Simulation summary

formula  space group  case  measured  method  remark  result
rhombohedral KFePb2O6  R3  -  -  PBEsol+SOC  not the ground state  average DOS within approximately ±0.2 eV of the Fermi level 0.175 states/eV per atom; largest atomic spin magnetic moment 2.146 Bohr magnetons; magnitude of the largest atomic orbital magnetic moment 0.005 Bohr magnetons
cubic MoSi  Pm-3m  -  -  HSEsol  -  V/N 13.5 A^3/atom
tetragonal ordered Ge0.5Si0.5C  P-4m2  (001) biaxial strain, ε = +1%  -  MACE-MPA-0 (machine-learned potential)  -  V/N 11.6 A^3/atom
β-As2Te3  R-3m  -  As2Te3 (C2/m): band gap 1.0 eV (298 K)  HSE06+D3(BJ)  -  computed energy band gap 0.28 eV
tetragonal Ta4MoC4  I4/m  -  -  SCAN+rVV10  -  average DOS within approximately ±0.2 eV of the Fermi level 0.228 states/eV per atom
V3GaC2  P63/mmc  -  -  HSE06  -  enthalpy of formation -0.66 eV per atom
RuAl7  P-1  -  -  LDA  -  average DOS within approximately ±0.2 eV of the Fermi level 0.456 states/eV per atom
TiNbRu3Ga  Amm2  +3% uniaxial strain along [001], other dimensions held  -  r2SCAN  -  mean distance to the closest neighbouring atom 2.657 Å; shortest Nb nearest-neighbour distance 2.662 Å; largest Nb–ligand distance in the first coordination shell 3.195 Å
monoclinic CaZn2PBr3  Pm  -  -  r²SCAN+rVV10  -  enthalpy of formation -1.24 eV per atom
monoclinic Zr6Al2GaN3  C2/m  -  -  r2SCAN  -  average DOS within approximately ±0.4 eV of the Fermi level 0.353 states/eV per atom; maximum zone-centre vibrational frequency of the computational cell 512.6 cm^-1; energy of mixing ΔE_mix (reference states: Zr2GaN and Zr2AlN, both in space group R-3m) 4.231 meV per atom
CsClF6  R-3m  -  -  LDA  -  stiffness matrix element C33 32.26 GPa; stiffness matrix element C44 10.69 GPa; Poisson's ratio (Voigt–Reuss–Hill average) 0.344; vL (polycrystal) 2.950 km/s; polycrystalline transverse sound velocity 1.440 km/s; Debye characteristic temperature from elastic data 192.6 K
cubic HfZr3N  Pm-3m  -  -  rSCAN  -  enthalpy of formation -0.81 eV per atom
tetragonal zinc tin phosphide (ZnSnP2)  P-4m2  P = 8 GPa  ZnSnP2 (I-42d) at ambient pressure: band gap 1.68 eV  DD-RSH-CAM  -  computed energy band gap 1.54 eV
NaLi3B2F10  C2/m  -  -  r2SCAN  doubtful: the cell and its end members may not have kept one structure  energy of mixing ΔE_mix (reference states: Li2BF5 and Na2BF5, both in space group I41/amd) 4.587 meV per atom
Cd3Al3SbAs2Se3  Cm  -  -  PBEsol  -  bulk modulus B 58 GPa
RbNaPdC2  P3m1  -  -  PBEsol  -  G_Hill 12.35 GPa; Young's modulus (Voigt–Reuss–Hill average) 33.51 GPa; stiffness matrix element C11 33.54 GPa; stiffness matrix element C12 22.42 GPa; stiffness matrix element C13 14.26 GPa